DD-PBE0 gives fergusonite LaNbO4 (+2.4% biaxial strain in the (001) plane, other dimensions held) a theoretical energy gap of 6.14 eV. Experimentally, unstrained LaNbO4 (monoclinic fergusonite, C2/c) has a band gap of 4.35 eV (powder, UV-vis diffuse reflectance). r2SCAN meta-GGA gives Mo3Si4C7 (R3m) a theoretical energy gap of 0.00 eV. r2SCAN+SOC predicts that Nb2WTaC4 (Cm) has a theoretical energy gap of 0.00 eV. vdW-DF3-opt2 predicts that SrCu2SiSe2Te2 (C2) (on the lattice of BaCu2SiSe2Te2) has a theoretical energy gap of 0.74 eV. mBJ predicts that monoclinic HfO2 (P2_1/c) (+2.25% shear strain between [001] and [010]) has a theoretical energy gap of 5.67 eV. In experiments on unstrained HfO2 (monoclinic, P21/c), the band gap is 5.7 eV. WC gives BeHgZnS3 (Imm2) (-1.5% biaxial strain in the (100) plane) a theoretical energy gap of 1.20 eV. rMS-RPBEl gives BaZn2PtAu (I4mm) a theoretical energy gap of 0.00 eV. AM05 predicts that CuSn5 (Cmmm) has a theoretical energy gap of 0.00 eV. DFT (PBEsol) gives Na4AuIBrCl (P2/m) (+0.8% uniaxial strain along [001]) a theoretical energy gap of 2.32 eV. HISS predicts that SnPtS2Se2 (P-3m1) (+2% biaxial strain in the (0001) plane, other dimensions held) has a theoretical energy gap of 0.92 eV. DFT-LDA predicts that Cs4ZnSb2 (R-3m) has a theoretical energy gap of 0.90 eV. HSE12s gives NbVN2 (Imm2) (+2.4% uniaxial strain along [001]) a theoretical energy gap of 0.00 eV. HSE06 hybrid DFT gives Cs2Hg2Br2I3Cl (Pm) a theoretical energy gap of 3.18 eV. DFT (PBEsol) predicts that HgSiSe (Pmn2_1) has a theoretical energy gap of 0.00 eV. WC gives Au2In (Fd-3m) a theoretical energy gap of 0.00 eV. HSE06 hybrid DFT predicts that In2O3 (C2/m) (+3% uniaxial strain along [100], other dimensions held) has a theoretical energy gap of 1.92 eV. In experiments on unstrained In2O3 (Ia-3), the band gap is 2.8 eV (indirect). HSE06 hybrid DFT gives β-NaFeO2-type ZnGeN2 (+2% uniaxial strain along [100]) a theoretical energy gap of 3.20 eV. When unstrained ZnGeN2 (Pna21) is measured, the band gap is 3.2 eV. AM05 gives SnCN2 (P63/mmc) a theoretical energy gap of 0.00 eV. DFT-LDA gives Ag4ZnCuAl2 (Cmmm) a theoretical energy gap of 0.00 eV. SOGGA11-X gives IrBr3 (C2/m) a theoretical energy gap of 4.89 eV. HSE06 hybrid DFT gives Mg2Au2AlGa (P-4m2) a theoretical energy gap of 0.00 eV. HSE06 hybrid DFT predicts that L12 TiRh3 (-3% uniaxial strain along [001]) has a theoretical energy gap of 0.00 eV. In the lab, unstrained TiRh3 (Pm-3m) shows a band gap of 0 eV (a metal, no gap). GW (G0W0 from HSE06) predicts that SnZnS2 (P63mc) has a theoretical energy gap of 1.31 eV. HSE06 hybrid DFT predicts that Nb4RuAlN2 (P-6m2) has a theoretical energy gap of 0.00 eV.